Calculated properties

Task: estimate the r2SCAN+rVV10 result for monoclinic Ba1 K2 Se4 Zn2 [C2/m, no. 12].
Answer: average volume per atom 30.4 A^3/atom

Q: What does r²SCAN give for monoclinic In5 Ir2 Mg4 [P2/m, no. 10]?
A: The average volume per atom is 20.8 A^3/atom.

Task: estimate the r2SCAN+rVV10 result for Rb3GePSe7 [P-1].
Answer: average volume per atom 31.6 A^3/atom
When it is measured, the volume is 32.03 Å³/atom (293 K, diffraction).

Task: estimate the r²SCAN result for monoclinic Ga1 O8 Rb1 Se2 [C2/m, no. 12].
Answer: average volume per atom 15.3 A^3/atom

Task: estimate the r2SCAN+rVV10 result for orthorhombic S3 Sb1 V1 [Pnma, no. 62].
Answer: average volume per atom 20.6 A^3/atom

Task: estimate the r²SCAN result for orthorhombic Ag1 Cs1 F5 Rb2 [Immm, no. 71].
Answer: average volume per atom 20.6 A^3/atom

Task: estimate the r²SCAN result for orthorhombic N1 Pd1 Sc3 [Cmcm, no. 63].
Answer: average volume per atom 16.6 A^3/atom

Q: What does r2SCAN+rVV10 give for monoclinic C8H8Br2F2 [P2_1/c, no. 14]?
A: The average volume per atom is 10.8 A^3/atom.
In experiments on it, the volume is 11.61 Å³/atom (295 K, diffraction).

Q: What does r2SCAN+rVV10 give for orthorhombic Br5 Ga2 Pu1 [Fmmm, no. 69]?
A: The average volume per atom is 36.4 A^3/atom.

Task: estimate the r²SCAN result for NiPaU2S5 [Cmc21].
Answer: average volume per atom 20.6 A^3/atom

Q: What does r²SCAN give for tetragonal Ag1 Cr1 Ni6 [P4/mmm, no. 123]?
A: The average volume per atom is 11.5 A^3/atom.

Task: estimate the r²SCAN result for tetragonal In1 Pt6 W1 [P4/mmm, no. 123].
Answer: average volume per atom 15.8 A^3/atom

Q: What does r2SCAN+rVV10 give for orthorhombic Bi1 Ca2 Ge2 [Cmmm, no. 65]?
A: The average volume per atom is 25.6 A^3/atom.

Q: What does r2SCAN+U+rVV10 give for monoclinic Br12 Cu1 Ni5 [C2/m, no. 12]?
A: The average volume per atom is 23.7 A^3/atom.

Q: What does r²SCAN give for monoclinic Au6 Sn1 Y1 [C2/m, no. 12]?
A: The average volume per atom is 19.3 A^3/atom.

Q: What does r²SCAN give for monoclinic Ag6 Al5 [Cm, no. 8]?
A: The average volume per atom is 16.5 A^3/atom.

Q: What does r2SCAN+rVV10 give for orthorhombic Ga2 La5 Te2 [Cmce, no. 64]?
A: The average volume per atom is 31.2 A^3/atom.

Task: estimate the r²SCAN result for rhombohedral Ag1 Cu1 Pt2 [R-3m, no. 166].
Answer: average volume per atom 14.8 A^3/atom

Q: What does r²SCAN give for orthorhombic In1 Ni2 Sm2 [Cmmm, no. 65]?
A: The average volume per atom is 21.2 A^3/atom.

Task: estimate the r²SCAN result for tetragonal Mn1 Pd2 Zn1 [P4/mmm, no. 123].
Answer: average volume per atom 14.5 A^3/atom

Q: What does r²SCAN give for tetragonal Ca1 Hf1 Ir1 [P4/nmm, no. 129]?
A: The average volume per atom is 24.4 A^3/atom.

Task: estimate the r2SCAN+rVV10 result for orthorhombic Br1 P1 Si1 [Pmn2_1, no. 31].
Answer: average volume per atom 24.2 A^3/atom

Task: estimate the r²SCAN result for monoclinic Al3 C3 Mn2 V4 [C2/c, no. 15].
Answer: average volume per atom 11.7 A^3/atom

Task: estimate the r²SCAN result for tetragonal O1 Se1 U1 [P4/nmm, no. 129].
Answer: average volume per atom 18.0 A^3/atom
In the lab, O1 Se1 U1 (P4/nmm) shows a volume of 17.61 Å³/atom (100 K, diffraction).